* Zr₃PtB₃ (space group P2/m): DFT-r2SCAN (remark: the magnetic order is undecided) net magnetic moment 0.0 μB per atom
* VB₂O₄ (space group P2₁), double counting: following, bands: pbesol, kelvin: 600: PBEsol+DMFT at 600 K, paramagnetic gap of the paramagnet by DMFT 3.6 eV, paramagnet's largest lasting local moment along one axis by DMFT 2.96 μB, largest instantaneous local moment along one axis by DMFT 3.02 μB
* Ga₂SiS₅ (space group C222₁): DFT-r2SCAN net magnetic moment 0.0 μB per atom
* CuMnCrO₄ (space group Imma): r2SCAN+rVV10 calculated band gap 0.5 eV
* Cs3YBi2Se6 (space group C2/m), light: 520, lifetime: 1, gap: HSE06, bands: semilocal: AMSET (on r2SCAN's bands) mobility of electrons in the cell 9.0 cm²/(V s), mobility of holes in the cell 6.8 cm²/(V s)
* Rb₂Cr₂Se₂S (space group C2/m): r2SCAN+rVV10 largest atomic moment 3.30 μB, magnetisation 0.00 T, lead of parallel spins over the best other order -101.9 meV per magnetic atom
* CoSnGe (space group P2₁): DFT-r2SCAN net magnetic moment 0.0 μB per atom
* CoFeSe₃ (space group Pca2₁): r2SCAN+rVV10 density 6.17 g/cm³, energy above competing phases 41 meV/atom, cohesive energy 3.94 eV/atom, states at Fermi level 0.11 per eV per atom
* ThZr₂Fe₉ (space group R3̄m): DFT-r2SCAN density 8.46 g/cm³, energy above competing phases 4 meV/atom, cohesive energy 5.05 eV/atom, states at Fermi level 0.54 per eV per atom
* LaNbS₄ (space group Pc): r2SCAN+rVV10 formation energy -1.6 eV per atom
* Mn₃Zn₂Ga(101̄3) surface (space group P3̄m1): DFT-r2SCAN surface energy 1.4 J/m²
* tetragonal PbTiO₃ (space group P4mm): r2SCANh volume 13 Å³ per atom [measured: volume 12.63 Å³/atom (diffraction)]
* Li₂Ti₃VN₆(131) surface (space group C2/m): DFT-PBEsol work function 3.8 eV
* Na₂Ga₂Te₃ (space group C2/m): DFT-r2SCAN calculated least direct gap 1.54 eV, calculated band gap with spin-orbit coupling 1.45 eV
* V₂GaSn (space group P4/mmm): DFT-r2SCAN volume 17 Å³ per atom
* Ta₃Mn₃C (space group I4₁md): DFT-r2SCAN volume 14 Å³ per atom
* TiTcO₄ (space group Cmmm): DFT-r2SCAN formation energy -2.5 eV per atom
* Bi₂SiS₅ (space group P1̄): HSE06+D3 calculated least direct gap 2.40 eV, density 5.55 g/cm³
* Ag4RuO5 (space group P-1): DFT-r2SCAN density 7.53 g/cm³, energy above competing phases 32 meV/atom, cohesive energy 3.64 eV/atom
* Nb₂N₃ (space group Pnma): DFT-HSE06 calculated band gap 0.0 eV
* BaRe₂O₇ (space group C2/c): DFT-r2SCAN net magnetic moment 0.0 μB per atom
* LiCa4AuSi2 (space group I4/mcm): DFT-r2SCAN formation energy -0.5 eV per atom
* Nb₂FeB₂ (space group P4/mbm): DFT-r2SCAN density 7.65 g/cm³, energy above competing phases 19 meV/atom, cohesive energy 6.64 eV/atom, states at Fermi level 0.32 per eV per atom
* Sn24Si11P (space group P-3), no spin: DFT-r2SCAN density 4.96 g/cm³, cohesive energy 3.65 eV/atom, states at Fermi level 0.054 per eV per atom
* Sr₂AlGeRu₂O₁₀ (space group P2/c): DFT-r2SCAN formation energy -2.2 eV per atom
* MnP₂O₇ (space group Pa3̄): r2SCAN+U formation energy -2.2 eV per atom
* BaBiCuF₇ (space group P2₁/c): DFT-r2SCAN calculated band gap 2.4 eV
* W₅Ge₄ (space group P2₁/m), spin-unpolarized: DFT-r2SCAN formation energy 0.1 eV per atom
* BaSc₂Sn₃ (space group C2/m): DFT-r2SCAN (remark: the magnetic order is undecided) net magnetic moment 0.0 μB per atom
* W2S5 (space group Amm2): r2SCAN+rVV10 formation energy -0.6 eV per atom
* Ba₄TiTa₃O₁₂ (space group Im3̄m): DFT-r2SCAN shear strain at the peak stress 26 %, ideal shear strength of the (001) planes along a 24.1 GPa
* Sc₃Sn₄B (space group P1̄): DFT-r2SCAN volume 21 Å³ per atom